## orthorhombic Sr3CaFe4O12 [Amm2], V_Sr^{0} (site 3 of 3), 40-site supercell, all Δμ = 0 relative to the elemental phases
r²SCAN+rVV10 results
remark: doubtful: it includes the strain energy of another functional's geometry
formation energy: 9.20 eV

## orthorhombic YbBr2 [Pnnm]
HSE06 results
atomic volume: 32.6 Å³/atom
experiment: volume 33.46 Å³/atom (diffraction)